DFT results

- C4H10F4GeS2 (P2_1/c, no. 14), at p = 6 GPa: r2SCAN+D3(BJ) longest C bond length in the first coordination shell 1.087 Å, relative volume variation -16.59 %
- YGaSnSi (P4/mmm, no. 123): HSE06 DOS near E_F (about ±0.2 eV) 0.298 states/eV per atom
- C14H16Cl2N2O6 (P-1, no. 2), at p = 4 GPa: mTASK theoretical direct band gap 2.008 eV
- Ag12Al5Sn (P-62m, no. 189): HSE06 DOS near E_F (about ±0.4 eV) 0.265 states/eV per atom
- MnHg3Se4 (P-43m, no. 215), +1% equibiaxial strain in (111), other strain components zero: AM05+SOC DOS near E_F (about ±0.2 eV) 0.051 states/eV per atom, max. atomic spin moment m_s 4.150 μB, largest orbital moment magnitude on any atom 0.013 μB
- WRu6Ti5 (Cmmm, no. 65): vdW-DF2 theoretical bandgap 0.0 eV
- ordered Si0.25Ge0.75 (P3m1, no. 156), (0001) plane strained biaxially by +3%: PBEsol mean atomic volume 23 Å3/atom
- MgCu2SiSe4 (Pmn2_1, no. 31), [010] axis strained uniaxially by +1%: PBEsol mean atomic volume 22 Å3/atom [measured: unstrained MgCu2SiSe4 (Pmn21): volume 21.98 Å³/atom (293 K, diffraction)]